Calculated properties

Calculations on NbTiCSi (space group R3m) with SevenNet-l3i5 (machine-learned potential) yield a shear modulus (VRH average) of 68.80 GPa, a modulus of elasticity (Hill average) of 180.1 GPa, a single-crystal elastic constant C11 of 238.4 GPa, a single-crystal elastic constant C12 of 89.19 GPa, a single-crystal elastic constant C13 of 127.7 GPa and a single-crystal elastic constant C33 of 257.6 GPa.

With Stillinger-Weber (force field), we obtain for Hg2SSe (space group Cm) a shear modulus (VRH average) of 21.29 GPa, a modulus of elasticity (Hill average) of 57.06 GPa, a Poisson's ratio (Voigt–Reuss–Hill average) of 0.340, a longitudinal sound velocity v$_l$ (polycrystalline) of 3.312 km/s, a transverse sound velocity v$_t$ of the polycrystalline aggregate of 1.631 km/s and a Debye temperature from elastic wave velocities of 182.7 K.

Calculations on Ga$_2$In$_2$Se$_3$Te (space group P3m1) with SevenNet-0+D3(BJ) (machine-learned potential) yield a shear modulus (VRH average) of 10.95 GPa, a modulus of elasticity (Hill average) of 29.06 GPa, a single-crystal elastic constant C11 of 59.31 GPa, a single-crystal elastic constant C12 of 26.82 GPa, a single-crystal elastic constant C13 of 13.44 GPa and a single-crystal elastic constant C33 of 37.77 GPa.

With PBEsol, we obtain for VTi$_3$O$_8$ (space group Cm) a shear modulus (VRH average) of 63.92 GPa, a modulus of elasticity (Hill average) of 172.9 GPa and a maximum site-projected spin moment of 0.655 μB.

Calculations on CoIrLu$_2$C$_2$ (space group Pmmm) with MACE-MPA-0 (machine-learned potential) yield a shear modulus (VRH average) of 73.93 GPa and a modulus of elasticity (Hill average) of 191.9 GPa.

Calculations on Bi$_4$Ba$_8$OH$_2$ (space group I4/mmm) with PBEsol yield a shear modulus (VRH average) of 20.43 GPa, a modulus of elasticity (Hill average) of 50.99 GPa, a single-crystal elastic constant C11 of 65.67 GPa, a single-crystal elastic constant C12 of 19.43 GPa and a single-crystal elastic constant C13 of 16.70 GPa.

With PW91, we obtain for AlSb a shear modulus (VRH average) of 29.36 GPa, a modulus of elasticity (Hill average) of 73.73 GPa and a total energy per atom referenced to the wurtzite (B4) structure of -6.92 meV per atom. When AlSb (F-43m) is measured, the shear modulus is 31.1 GPa (zincblende, isotropic polycrystal average) and the Young's modulus is 83 GPa (polycrystal, 298 K).

Calculations on fluorite-type CoSi$_2$ with PET-MAD-S 1.6 (machine-learned potential) yield a shear modulus (VRH average) of 62.19 GPa, a modulus of elasticity (Hill average) of 165.7 GPa, a single-crystal elastic constant C11 of 219.8 GPa, a single-crystal elastic constant C12 of 137.4 GPa and a single-crystal elastic constant C44 of 81.97 GPa. Measurements on CoSi2 (Fm-3m) find a Young's modulus of 160 GPa, a C11 of 225 GPa (single crystal, 298 K, ultrasonic), a C12 of 138 GPa (single crystal, 298 K, ultrasonic) and a C44 of 84 GPa (single crystal, 298 K, ultrasonic).

With optB88-vdW, we obtain for TiS3 (space group P21/m) a shear modulus (VRH average) of 25.70 GPa, a modulus of elasticity (Hill average) of 65.04 GPa and a Poisson's ratio (Voigt–Reuss–Hill average) of 0.265.

Calculations on Sn$_2$SrPbO$_6$ (space group P4/mmm) with MACE-MPA-0 (machine-learned potential) yield a shear modulus (VRH average) of 81.79 GPa, a modulus of elasticity (Hill average) of 205.5 GPa and a relative total energy (I-42m phase taken as zero) of 35.36 meV per atom.

Calculations on cubic Sr2Si (space group Fm-3m) with BLYP+D3(BJ) yield a shear modulus (VRH average) of 16.93 GPa, a modulus of elasticity (Hill average) of 42.96 GPa, a single-crystal elastic constant C11 of 68.35 GPa, a single-crystal elastic constant C12 of 12.18 GPa and a single-crystal elastic constant C44 of 11.92 GPa.

With PET-OMAD-S (machine-learned potential), we obtain for ZnCd$_2$Te$_3$ (space group P3m1) a shear modulus (VRH average) of 16.79 GPa, a modulus of elasticity (Hill average) of 44.52 GPa, a single-crystal elastic constant C11 of 67.50 GPa, a single-crystal elastic constant C12 of 30.58 GPa, a single-crystal elastic constant C13 of 27.99 GPa and a single-crystal elastic constant C33 of 76.13 GPa.

Calculations on InSe (space group Pnnm) with MACE-MPA-0 (machine-learned potential) yield a shear modulus (VRH average) of 11.47 GPa, a modulus of elasticity (Hill average) of 29.18 GPa, a Poisson's ratio (Voigt–Reuss–Hill average) of 0.272, a longitudinal sound velocity v$_l$ (polycrystalline) of 2.556 km/s, a transverse sound velocity v$_t$ of the polycrystalline aggregate of 1.432 km/s and a Debye temperature from elastic wave velocities of 154.9 K. When InSe (hexagonal) is measured, the Debye temperature is 190 K.

With PBEsol, we obtain for C11b Al$_2$Fe a shear modulus (VRH average) of 116.1 GPa, a modulus of elasticity (Hill average) of 279.2 GPa, a single-crystal elastic constant C11 of 279.3 GPa, a single-crystal elastic constant C12 of 96.34 GPa, a single-crystal elastic constant C13 of 111.1 GPa and a single-crystal elastic constant C33 of 217.8 GPa.

With PET-OMat-S (machine-learned potential), we obtain for Fe (space group Fm-3m) a shear modulus (VRH average) of 99.55 GPa, a modulus of elasticity (Hill average) of 227.8 GPa, a single-crystal elastic constant C11 of 166.4 GPa, a single-crystal elastic constant C12 of 76.92 GPa, a single-crystal elastic constant C44 of 168.6 GPa and a Poisson's ratio (Voigt–Reuss–Hill average) of 0.144. Measurements on Fe (Im-3m) find a shear modulus of 81.6 GPa (293 K) and a Young's modulus of 210 GPa (99% Fe). Measurements on Fe (α, Im-3m) find a Poisson's ratio of 0.28 (293 K).

Calculations on hexagonal Gd2O3 (space group P-3m1) with PET-OMat-S+D3(BJ) (machine-learned potential) yield a shear modulus (VRH average) of 44.51 GPa, a modulus of elasticity (Hill average) of 120.5 GPa, a single-crystal elastic constant C11 of 233.5 GPa, a single-crystal elastic constant C12 of 143.1 GPa, a single-crystal elastic constant C13 of 92.87 GPa and a single-crystal elastic constant C33 of 160.1 GPa. When Gd2O3 (C2/m) is measured, the shear modulus is 58.8 GPa (polycrystal, room-temperature moduli extrapolated linearly to zero porosity). When Gd2O3 (phase not stated) is measured, the Young's modulus is 124 GPa (ceramic, containing about 2% Tb, sintered at 1500 C).